DFT-r2SCAN predicts that Mg2CdZn3O6 (space group Cm) (-2.25% uniaxial strain along [001]) has a volume of 12.4 Å³ per atom.
TPSS predicts that GeSi3O8 (space group Cmmm) ((001) biaxial strain, ε = -0.8%) has a volume of 8.3 Å³ per atom.
DFT (LDA) gives wurtzite zinc sulfide (space group P63mc) (initial structure: wurtzite) a volume of 18.7 Å³ per atom. Experimentally, it has a volume of 19.81 Å³/atom (diffraction).
PET-OMAD-S (machine-learned potential) gives Hg3STe2 (space group P3m1) (-0.75% uniaxial strain along [0001]) a volume of 31.3 Å³ per atom.
DFT-PBEsol predicts that Pb3ZrHf2O9 (space group P4/mmm) has a volume of 14.0 Å³ per atom.
r2SCAN+D3(BJ) gives GaB5N3P3 (space group Amm2) a volume of 13.2 Å³ per atom.
MACE-MPA-0 (machine-learned potential) predicts that L12 NiAu3 (under uniaxial strain of -1.5% in the [110] direction) has a volume of 16.3 Å³ per atom.
PET-OMat-S (machine-learned potential) gives NiCuAl2 (space group P-6m2) a volume of 13.0 Å³ per atom.
PBE+D3(BJ) gives CuInBr4 (space group C2/m) (1 GPa) a volume of 25.6 Å³ per atom.
DFT-PBE gives sinoite (disilicon dinitride oxide) ((001) biaxial strain, ε = -2%) a volume of 11.6 Å³ per atom. As measured, unstrained Si2N2O (Cmc21) has a volume of 11.81 Å³/atom (diffraction).
DFT-PBE gives B2 cobalt aluminide (space group Pm-3m) a volume of 11.6 Å³ per atom.
DFT-r2SCAN predicts that marcasite iron disulfide (space group Pnnm) ((001) biaxial strain, ε = +1%) has a volume of 13.7 Å³ per atom. Experiment gives unstrained FeS2 (Pnnm) a volume of 13.61 Å³/atom (diffraction).
DFT-PBE gives Li2MgGa (space group P63/mmc) a volume of 19.5 Å³ per atom.
PET-OMAD-S (machine-learned potential) predicts that niobium pentoxide (Nb2O5) (space group I4/mmm) (2 GPa) has a volume of 18.6 Å³ per atom. As measured, Nb2O5 (C2/c) at ambient pressure has a volume of 11.91 Å³/atom (diffraction).
DFT-PBEsol predicts that Sr2HfSnO6 (space group Fm-3m) has a volume of 13.6 Å³ per atom.
MEAM (force field) gives CoPd (space group Fd-3m) a volume of 13.1 Å³ per atom.
DFT-PBEsol gives Pb2SeTe (space group R-3m) a volume of 30.6 Å³ per atom.
rVV10 gives Pb2CoCdO4 (space group P4/mmm) (remark: doubtful) a volume of 15.9 Å³ per atom.
PET-OMat-S (machine-learned potential) predicts that CaTiB4C4 (space group P4/m) ((001) biaxial strain, ε = -1%) has a volume of 9.2 Å³ per atom.
DFT-PBEsol gives HfSnSe4 (space group R-3m) a volume of 24.3 Å³ per atom.
vdW-DF-cx predicts that Li2Co3SbO8 (space group R-3m) has a volume of 10.0 Å³ per atom.
PET-OMAD-S (machine-learned potential) predicts that Cu4In3AlO8 (space group P2/m) (-0.5% uniaxial strain along [001]) has a volume of 12.7 Å³ per atom.
DFT-PBE predicts that ScInN2 (space group R-3m) has a volume of 12.2 Å³ per atom.
PET-MAD-S 1.6 (machine-learned potential) predicts that rock-salt SnTe (space group Fm-3m) has a volume of 32.6 Å³ per atom. In experiments on it, the volume is 31.55 Å³/atom (diffraction).